At the r2SCAN+rVV10 level, Ba2O6SiTi (Cm, #8) shows a cell volume per atom of 16.7 Å3/atom.
According to r2SCAN+D4, Li2S3Ti (C2/m, #12) has a cell volume per atom of 16.2 Å3/atom.
According to PBEsol, FrO6TaU (P2_1/m, #11) has a cell volume per atom of 17.4 Å3/atom.
At the LDA level, HgOSeSr (R3m, #160) shows a cell volume per atom of 25.5 Å3/atom.
At the r2SCAN level, MoNb2Ti (F-43m, #216) shows a cell volume per atom of 16.9 Å3/atom.
According to r2SCAN, C3Nd2Th (P-3m1, #164) has a cell volume per atom of 19.0 Å3/atom.
At the r2SCAN+rVV10 level, Cl3H20N3Si4 (P2, #3) shows a cell volume per atom of 11.0 Å3/atom.
At the r2SCAN level, AuCd2Se4Y (P-3m1, #164) shows a cell volume per atom of 29.7 Å3/atom.
According to HSE06, cadmium germanium nitride (CdGeN2) (I-42d, #122) has a cell volume per atom of 13.0 Å3/atom.
According to r2SCAN, PbPO3F (P31) has a cell volume per atom of 18.0 Å3/atom.
According to r2SCAN+rVV10, GeWO4 (P2/c) has a cell volume per atom of 13.5 Å3/atom.
According to r2SCAN+D3, tetradymite (Bi2STe2) has a cell volume per atom of 31.9 Å3/atom. As measured, it has a volume of 32.29 Å³/atom (diffraction).